Simulation summary

delafossite RhCuO2, uniaxial strain ε = -0.8% along [1-100]
functional: PBEsol
volume per atom: 12 Å^3/atom
measured: unstrained RhCuO2 (R-3m): volume 11.71 Å³/atom (diffraction)

Zr2CN [P4/mmm], -3% uniaxial strain along [001]
functional: MACE-MPA-0 (machine-learned potential)
volume per atom: 12 Å^3/atom

SnHfSSe3 [P3m1]
functional: r²SCAN+D3(BJ)
volume per atom: 25 Å^3/atom

GdTeO3F [P-1]
functional: PBE+U
volume per atom: 18 Å^3/atom